| Formula | Space group | Case | Theory | Remark | Result | measured |
|---|---|---|---|---|---|---|
| TiIrSi2 | Pmn21 | - | PET-MAD-S 1.6 (machine-learned potential) | - | formation energy -0.6 eV per atom | - |
| rhombohedral indium(II) selenide | - | uniaxial strain ε = +2% along [0001] | optB88-vdW | - | volume 31 Å³ per atom | - |
| MnS | R-3m | - | PBEsol | - | mean electron effective mass 0.67 electron masses | - |
| MgRuP2 | R3m | - | PBE | - | formation energy -0.1 eV per atom | - |
| Mn2SbPSe6 | R3 | -1.2% biaxial strain in the (0001) plane | rVV10 | - | density of states within about 0.2 eV of the Fermi level 0.381 states/eV per atom; spin polarisation near the Fermi level 75.65 %; largest spin moment on one atom 3.711 μB; energy relative to the unstrained cell 1.829 meV/atom; mean in-plane stress, positive in tension -0.963 GPa | - |
| Fe2O14Pb3Si4 | No. 150 | - | PBE+U | - | lattice constant a 8.593 Å; lattice constant c 4.650 Å | - |
| NiRh2 | No. 139 | - | PBEsol | - | density 11.68 g/cm³; mean distance to the nearest neighbour 2.557 Å; lattice constant a 2.648 Å; lattice constant c 10.73 Å; mean distance from the Rh site to its 12 nearest neighbours 2.619 Å | - |
| magnesium zirconium trioxide | No. 140 | - | PBE | - | volume 13 Å³ per atom | - |
| NbS4Sb | No. 82 | - | PBEsol | without LO-TO splitting | highest zone-center phonon frequency 398 cm⁻¹ | - |
| CsSrCl3 | P1 | on the lattice of CsSrBr3 | PBE | - | mean electron effective mass 0.46 electron masses | - |
| InS4SbTl2 | No. 112 | - | r²SCAN | doubtful | mean electron effective mass 0.45 electron masses | - |
| GaCrP | P-62m | - | PBEsol | - | density of states within about 0.2 eV of the Fermi level 0.780 states/eV per atom; spin polarisation near the Fermi level -3.39 %; largest spin moment on one atom 0.445 μB | - |
| SrAuBi | P63/mmc | -0.5% biaxial strain in the (10-10) plane | SevenNet-l3i5 (machine-learned potential) | - | energy relative to the unstrained cell 0.206 meV/atom; mean in-plane stress, positive in tension -0.212 GPa | - |
| Hg3Mg3S8Zn2 | No. 12 | - | MACE-MPA-0+D3(BJ) (machine-learned potential) | - | formation energy -0.8 eV per atom | - |
| C5TiW3Zr | No. 160 | at 6 GPa | PBEsol | - | density of states within about 0.2 eV of the Fermi level 0.426 states/eV per atom | - |
| 2H-copper(I) gallium oxide | - | - | MACE-MPA-0 (machine-learned potential) | doubtful: it includes the strain energy of another functional's geometry | energy relative to the P3m1 structure -312.5 meV/atom | - |
| Nb6WC2O5 | P3m1 | on the lattice of Nb6WC2N5 | PBE | - | density of states within about 0.4 eV of the Fermi level 0.407 states/eV per atom | - |
| Tl2ClBr | P4mm | - | LDA | - | bulk modulus 41 GPa | - |
| ordered Sn0.25Ge0.125Si0.625 | No. 111 | - | SevenNet-0 (machine-learned potential) | - | elastic constant C44 30.09 GPa; Poisson's ratio (Hill average) 0.320; Vickers hardness (empirical estimate) 4.032 GPa; longitudinal speed of sound in a polycrystal 5.068 km/s; transverse speed of sound in a polycrystal 2.607 km/s; elastic Debye temperature 302.2 K | - |
| FeNiPt2 | No. 123 | - | optB86b-vdW | - | volume 13 Å³ per atom | - |
| zirconium disulphide | - | sheet | LDA | without LO-TO splitting | highest zone-center phonon frequency 350 cm⁻¹ | - |
| HSnPO3 | - | sheet | PBEsol | - | calculated band gap 4.1 eV | - |
| YSc6InN8 | Pmm2 | +1.5% biaxial strain in the (001) plane, other dimensions held | PBE | - | mean distance to the nearest neighbour 2.277 Å; shortest distance from Sc to its first shell of neighbours 2.237 Å; longest distance from Sc to its first shell of neighbours 2.361 Å | - |
| CdCrSTe | No. 156 | uniaxial strain ε = -0.5% along [1-100] | PBEsol | - | net magnetic moment 0.9 μB per atom | - |
| LiOsO3 | R-3c | -1.5% biaxial strain in the (0001) plane | PBEsol | - | volume 10 Å³ per atom | - |
| Hf3ZrO8 | Amm2 | -0.75% biaxial strain in the (001) plane | PBE | - | longest distance from O to its first shell of neighbours 2.072 Å; strain normal to the (001) plane 0.327 % | - |
| beta-quartz silicon(IV) oxide | - | - | CHGNet 0.3.0 (machine-learned potential) | - | volume 14 Å³ per atom | volume = 13.23 Å³/atom (diffraction) |
| AuCu2Sn | No. 216 | - | RPBE | - | density of states within about 0.2 eV of the Fermi level 0.235 states/eV per atom; mean Fermi velocity 11.12 10⁵ m/s | - |
| MoN3Na | No. 221 | - | PET-MAD-S 1.6 (machine-learned potential) | - | lowest optical phonon at the zone centre (negative if imaginary) -331.8 cm⁻¹ | - |
| ZrTa | R-3m | - | r2SCAN+rVV10 | - | calculated band gap 0.0 eV | - |
| Al2N3Y | No. 164 | - | PBE | - | bulk modulus 200 GPa | - |
| ordered CoGe0.25Si0.75 | No. 146 | - | GFN1-xTB (tight binding) | - | volume 12 Å³ per atom | - |